First-principles data

rock-salt SrS [Fm-3m] was studied in LDA, where its calculated energy band gap equals 2.21 eV. As measured, it has a band gap of 4.3 eV (rock salt, indirect). Within HSEsol, beta-silver bismuth selenide is found to have a calculated energy band gap of 0.58 eV. As measured, AgBiSe2 (P-3m1) has a band gap of 0.6 eV (at an unstated temperature). rutile magnesium fluoride [P42/mnm] (uniaxially strained by -2% along [001]) was studied in PBEsol, where its calculated energy band gap equals 6.96 eV. Experimentally, unstrained MgF2 (P42/mnm) has a band gap of 12.0 eV. Within GW (G₀W₀@PBE), TiNiSi [F-43m] (+1.2% uniaxial strain along [001]) is found to have a calculated energy band gap of 1.10 eV. Within PBEsol, ordered PtTe0.75S0.25 [I-42m] is found to have a calculated energy band gap of 0.00 eV. Within r²SCAN, Al3Os2 [I4/mmm] is found to have a calculated energy band gap of 0.00 eV. In2ScN3 [P-3m1] (on the lattice of In2AlN3) was studied in HSE06, where its calculated energy band gap equals 2.83 eV. rock-salt sodium fluoride [Fm-3m] (uniaxially strained by -3% along [110]) was studied in PBE, where its calculated energy band gap equals 6.10 eV. When unstrained NaF (NaCl structure, Fm-3m) is measured, the band gap is 11.6 eV. zinc metatitanate (ZnTiO3) [R-3] (cell parameters taken from CdTiO3) was studied in PBE, where its calculated energy band gap equals 3.04 eV. Experimentally, unstrained ZnTiO3 (R-3) has a band gap of 3.1 eV. AlBNP [P3m1] (+2.4% biaxial strain in the (0001) plane, other dimensions held) was studied in HSE06@PBE, where its calculated energy band gap equals 2.00 eV. PdSr2O3 [Immm] was studied in HSE03, where its calculated energy band gap equals 1.74 eV. Within WC, CsCl-type AgY is found to have a calculated energy band gap of 0.00 eV. In experiments on it, the band gap is 0 eV (B2 (CsCl type), a metal, no gap).